GFN1-xTB (tight binding) predicts that Ge7Si5 (P3m1, trigonal) (under biaxial strain of +3% in the (10-10) plane, other dimensions fixed) has an energy relative to the unstrained structure of 20.84 meV atom⁻¹ and an average in-plane stress (tensile positive) of 4.325 GPa.

DFT (LDA) gives TiZrSi4 (Amm2) a volume of 15 Å3/atom.

DFT (PBEsol) gives Ti2SiGe (C2/m, monoclinic) (under biaxial strain of +2% in the (001) plane, other dimensions fixed) a density of states within about 0.2 eV of the Fermi energy of 0.614 states/eV per atom, an energy relative to the unstrained structure of 10.17 meV atom⁻¹ and an average in-plane stress (tensile positive) of 6.065 GPa.

hybrid DFT (HSE06) predicts that 1T-titanium(IV) sulfide ((0001) in-plane biaxial strain of +2%) has a theoretical direct gap Eg,dir of 1.023 eV.

PET-OMat-S+D3(BJ) (machine-learned potential) gives YSc2GaN4 (Cm, monoclinic) an E_f of -1.5 eV atom⁻¹.

DFT (PBE) gives D03 triiron silicide (under an applied pressure of 10 GPa) a volume of 11 Å3/atom. In experiments on Fe3Si (Fm-3m) at ambient pressure, the volume is 11.24 Å³/atom (diffraction).

PET-OMat-S (machine-learned potential) gives Nb3P (I-42m, tetragonal) a K0 of 191 GPa.

PBE+SOC gives half-Heusler LuAuSn (under an applied pressure of 1 GPa) a density of states within about 0.2 eV of the Fermi energy of 0.091 states/eV per atom.

DFT (PBEsol) predicts that CoPtPdNi (Pmmm, orthorhombic) has a density of states within about 0.2 eV of the Fermi energy of 1.396 states/eV per atom, a mean Fermi velocity ⟨vF⟩ of 2.809 10⁵ m/s, an electron spin polarization in an energy window around EF of -67.60 % and a highest spin moment of any atom of 1.909 μ_B.

DFT (PBE) predicts that InAlN2 (R3m, rhombohedral) has a lattice parameter a of 3.330 Å, a lattice parameter c of 16.55 Å, a calculated density of 5.322 g/cc, an average distance from each atom to its closest neighbor of 1.965 Å and a shortest interatomic distance involving In of 2.119 Å.

DFT (PBEsol) predicts that AgNbO3 (silver niobium oxide) (Cmcm, orthorhombic) (+0.5% [001] uniaxial strain) has a lattice parameter a of 7.735 Å, a b-axis lattice constant of 7.811 Å, a lattice parameter c of 7.884 Å, a calculated density of 6.938 g/cc, an average distance from each atom to its closest neighbor of 2.078 Å and a d_min(Ag–first shell) of 2.351 Å. When unstrained AgNbO3 (phase not stated) is measured, the density is 6.8 g/cm³ (theoretical (X-ray) density).

PBE+D3(BJ) gives GdOBr (gadolinium oxybromide) (P4/nmm, tetragonal) (under biaxial strain of -3% in the (001) plane, other dimensions fixed) a highest spin moment of any atom of 6.766 μ_B, an energy relative to the unstrained structure of 23.14 meV atom⁻¹ and an average in-plane stress (tensile positive) of -6.363 GPa.

DFT (PBE) gives Cs2MoCdF6 (Fm-3m, cubic) (remark: without LO-TO splitting) a highest phonon wavenumber at q = 0 (without LO–TO splitting) of 557 cm^-1.

DFT (r2SCAN) predicts that PdB (Pnma, orthorhombic) has a density of states within about 0.2 eV of the Fermi energy of 0.330 states/eV per atom.

DFT (PBEsol) predicts that TiSn3S4Te4 (R3m, rhombohedral) ((0001) in-plane biaxial strain of -0.8%) has a density of states within about 0.4 eV of the Fermi energy of 0.395 states/eV per atom, an energy relative to the unstrained structure of 0.719 meV atom⁻¹ and an average in-plane stress (tensile positive) of -0.362 GPa.

PET-OMat-S (machine-learned potential) gives CeAgCuGe2 (I-4m2, tetragonal) (under biaxial strain of +1% in the (001) plane, other dimensions fixed) an energy relative to the unstrained structure of 2.085 meV atom⁻¹ and an average in-plane stress (tensile positive) of 1.702 GPa.

DFT (PBE) predicts that TiMo2C3 (P-6m2, hexagonal) ((0001) in-plane biaxial strain of +3%) has a volume of 11 Å3/atom.

DFT (PBE) gives LiTiWO5 (Amm2, orthorhombic) (-0.75% [001] uniaxial strain) a theoretical energy band gap of 0.0 eV.

DFT (r2SCAN) predicts that Ru3Ir (Pmm2, orthorhombic) has a calculated density of 14.98 g/cc, an average distance from each atom to its closest neighbor of 2.656 Å, a lattice parameter a of 2.715 Å, a b-axis lattice constant of 4.294 Å, a lattice parameter c of 4.710 Å and a mean Ir-site bond distance (CN = 12) of 2.690 Å.

DFT (PBEsol) gives a sheet of CdI2 an average distance from each atom to its closest neighbor of 2.972 Å, a thickness d from the bottommost to the topmost atom of 3.406 Å, a lattice parameter a of 4.219 Å and a mean I-site bond distance (CN = 3) of 2.972 Å.

DFT (r2SCAN) gives Ti8CN7 (Cmmm, orthorhombic) ((001) in-plane biaxial strain of +1%) a density of states within about 0.4 eV of the Fermi energy of 0.393 states/eV per atom, an energy relative to the unstrained structure of 3.700 meV atom⁻¹ and an average in-plane stress (tensile positive) of 6.409 GPa.

PBE0 gives β-silicon carbide a theoretical direct gap Eg,dir of 6.680 eV. Experiment gives it a smallest direct gap of 6.0 eV (cubic, 300 K).

r2SCAN+rVV10 gives MnCl3 (manganese trichloride) (R3, rhombohedral) a magnetic moment of 0.2 μB per atom.

DFT (r2SCAN) predicts that tetra-auricupride (AuCu) (under biaxial strain of +1% in the (001) plane, other dimensions fixed) has a density of states within about 0.2 eV of the Fermi energy of 0.287 states/eV per atom and an average in-plane stress (tensile positive) of 3.163 GPa.

DFT (r2SCAN) gives CdIn2SnO6 (P-6m2, hexagonal) a density of states within about 0.2 eV of the Fermi energy of 0.097 states/eV per atom.

DFT (r2SCAN) predicts that LiFeZr2O6 (Pmm2, orthorhombic) (under an applied pressure of 8 GPa) has a volume of 12 Å3/atom.

PET-OMAD-S (machine-learned potential) gives TiSi (titanium monosilicide) (Cmmm, orthorhombic) a K0 of 134 GPa.

WC predicts that PbGe (F-43m) has a volume of 32 Å3/atom.

GLLB-SC predicts that a two-dimensional structure of Sc2Se2Te (+1.5% in-plane biaxial strain) has a theoretical energy band gap of 1.5 eV.

PET-OMAD-S (machine-learned potential) predicts that Hg11Ga4P4Cl16 (C2/m) (-2% uniaxial strain along [001]) has an energy relative to the unstrained structure of 0.881 meV atom⁻¹ and a uniaxial stress (+ tensile, − compressive) of -0.452 GPa.

DFT (LDA) predicts that Sr2OsGaO6 (Fm-3m, cubic) (remark: not the ground state) has a highest spin moment of any atom of 0.986 μ_B.

DFT (LDA) predicts that Mn6PbGeC2 (P4/mmm) (remark: doubtful: it includes the strain energy of another functional's geometry) has an E_f of 0.1 eV atom⁻¹.